Calculations on Fe₂Pd₃Au (P4/mmm) (FM state) with OFR2 (remark: doubtful: it includes the strain energy of another functional's geometry) yield a formation energy from the elements of -0.07 eV atom⁻¹.
Calculations on Ni3Ag (Pmm2) with SevenNet-l3i5 (machine-learned potential) yield a volume of 12.7 Å³ per atom.
With PBEsol, we obtain for TiIrCuIn (F4̄3m) (-0.8% isotropic strain within the (111) plane) a density of states N(E) averaged over approximately EF ± 0.2 eV of 0.847 states/eV per atom, a mean carrier speed at the Fermi energy of 2.853 10⁵ m/s, a strain energy of 1.672 meV atom⁻¹ and a ⟨σ∥⟩ (tension positive) of -2.091 GPa.
Calculations on YPd5Al2 (I4/mmm) (at 5 GPa) with r2SCAN yield a (V − V0)/V0 of -3.059 %.
Calculations on ZrVO₄ (P2/c) (FM state) with HSE06 yield a largest single-site spin moment (m_max) of 0.982 μ_B.
When unstrained Ga4GeO8 (C2/m) is measured, the volume is 10.84 Å³/atom (diffraction). With PBEsol, we obtain for α-Ga4GeO8 (C2/m) (-3% uniaxial strain along [010]) a volume of 10.8 Å³ per atom.
With HSE06, we obtain for LuGaSn₂ (P4/nmm) a formation energy from the elements of -0.35 eV atom⁻¹.
Calculations on LuTeSe₂O (P4/nmm) with MACE-MPA-0 (machine-learned potential) yield a volume of 22.9 Å³ per atom.
With HSE06, we obtain for Ca₂CdO₃ (Immm) a calculated direct gap Eg,dir of 4.111 eV, a G_VRH of 68.78 GPa, a Hill Young's modulus EH of 173.9 GPa, a VRH Poisson's ratio of 0.264, an isotropic aggregate VP of 6.594 km/s and a transverse elastic wave velocity in the polycrystal of 3.733 km/s.
Calculations on Cd₅ZnSTe₅ (Pmm2) with GLLB-SC yield a directionally averaged hole effective mass (harmonic mean) of 0.219 m0.
With SOGGA, we obtain for Ni₂Mo₃O₈ (P6₃mc) ([0001] axis strained uniaxially by +1%) (remark: doubtful: a label or description may not fit the structure that was computed) a total magnetic moment per atom of 0.30 μB per atom.
Calculations on Co₄PtSi₅ (P4/m) with HISS yield a density of states N(E) averaged over approximately EF ± 0.2 eV of 0.225 states/eV per atom, an electron spin polarization in an energy window around EF of -30.63 % and a largest single-site spin moment (m_max) of 0.923 μ_B.
With BEEF-vdW, we obtain for Hg₄ZnSe₂Te₃ (R3m) (strained +1.5% in shear between [0001] and [11̄00]) a calculated electronic band gap of 0.00 eV.
Calculations on ordered In₀.₅Al₀.₅Te (I4/mcm) (initial structure: I4/mcm) with TM yield a R(589 nm) of 46.81 %, a real part of the complex refractive index at 589 nm of 5.032, an extinction coefficient at 589 nm of 1.206, a real part of the complex refractive index at 193 nm of 1.079 and an extinction coefficient at 193 nm of 2.373.
In experiments on unstrained ZnV2O6 (C2/m), the smallest direct gap is 2.6 eV (powder, diffuse reflectance). With HSE12, we obtain for brannerite-type ZnV2O6 (C2/m) (-1% uniaxial strain along [001]) a calculated direct gap Eg,dir of 4.101 eV.
With PBEsol, we obtain for platinum(II) sulfide (P4₂/m) (strained +1.5% in shear between [100] and [001]) (remark: doubtful: the gap is so narrow that the bands may be inverted) a conduction-band effective mass of 0.78 m0.
In the lab, SiO2 (amorphous) shows an electron mass of 0.5 m_e (film, tunnelling effective mass, thermally grown thin oxide, Fowler-Nordheim tunnelling). Calculations on silica (P2₁/c) ((100)-plane biaxial strain: -2.25%, cell clamped out of plane) with TASK yield a conduction-band effective mass of 0.58 m0.
Calculations on Ti2Ir2Co2CdGa (P-4m2) with PET-OMat-S (machine-learned potential) (remark: without LO-TO splitting) yield a highest Γ-point phonon frequency of 285 cm^-1.
With optPBE-vdW, we obtain for Zn₂SbTi₃O₈ (R3̄m) a formation energy from the elements of -2.30 eV atom⁻¹.
Calculations on C8H8I4 (P21/c) with PET-OMAD-S+D3(BJ) (machine-learned potential) yield a volume of 13.7 Å³ per atom.
With PBEsol, we obtain for ordered Hf₀.₂₅Zr₀.₇₅N (C2/m) (+1.5% [100] uniaxial strain, lateral dimensions fixed) a calculated electronic band gap of 0.00 eV.
With PBEsol, we obtain for Li₂TlAsI₆ (R3̄) an a-axis lattice constant of 7.224 angstrom, a unit-cell edge length c of 23.83 angstrom, a D_calc of 4.879 g/cm^3 and an average nearest-neighbour interatomic distance of 2.925 angstrom.
Calculations on CsVN₂ (Fd3̄m) ([110] axis strained uniaxially by -1%) with PBEsol yield a volume of 17.7 Å³ per atom.
With MACE-MPA-0 (machine-learned potential), we obtain for LuCo (Cmcm) a volume of 18.8 Å³ per atom.